First-principles data

Compound, Space group, System, Theory, Remark, Result, measured
LiGaSe2, Pna21, on the r2SCAN structure, G₀W₀@HSE06, -, computed E_gap 3.96 eV, "band gap 3.3 eV (powder, diffuse reflectance)"
WB4, P63/mmc, -, BEEF-vdW, -, shear modulus of a randomly oriented polycrystal 210 GPa; E (polycrystalline average) 509 GPa; isotropic Poisson's ratio 0.211; elastic constant C11 556 GPa; elastic constant C12 117 GPa; elastic constant C13 100 GPa, -
A15 Nb3Au, -, -, rVV10, -, m_spin(Nb) 0.00 μ_B, -
BaYb2CuO5, Pnma, -, BLYP, -, m_spin(Yb) 0.70 μ_B; m_spin(Cu) 0.28 μ_B, -
B2 TlCl, -, geometry from r2SCAN plus rVV10 nonlocal correlation, DD-RSH-CAM with spin-orbit coupling, -, computed smallest valence-to-conduction band separation at the same k-point 3.04 eV, smallest direct gap 3.42 eV
NaI, Fm-3m, -, PBE+D3, -, volume per atom 32.1 A^3/atom, volume 33.90 Å³/atom (diffraction)
β-RuP4, P-1, -, SCAN, -, computed smallest valence-to-conduction band separation at the same k-point 1.64 eV, "band gap 0.64 eV (h, triclinic, powder, 400 to 550 K, thermal gap, twice the resistivity activation energy, resistivity vs temperature)"
B1 PbS, -, -, r²SCAN-L, without LO-TO splitting, maximum zone-center phonon frequency (no LO-TO splitting) 40 cm^-1, "highest zone-centre phonon 65.04 cm⁻¹ (300 K, zone-centre TO phonon)"
B33 ZrPt, -, -, B3LYP, -, lattice parameter along the a axis 3.457 Å; b-axis lattice constant 10.531 Å; c 4.331 Å, -
yellow-phase CsSnI3, Pnma, geometry from r2SCAN plus rVV10 nonlocal correlation, G₀W₀@PBE, -, computed smallest valence-to-conduction band separation at the same k-point 3.27 eV, -
AgTaO3, R3c, -, r2SCAN meta-GGA, -, lattice parameter along the a axis 5.522 Å; c 13.766 Å, "a = 5.528, c = 13.716 Å (diffraction)"
rock-salt ThN, -, -, "PET-OMat (a learned potential that was trained on PBE), at its own relaxed structure and not DFT's", -, volume per atom 17.3 A^3/atom, volume 17.01 Å³/atom (diffraction)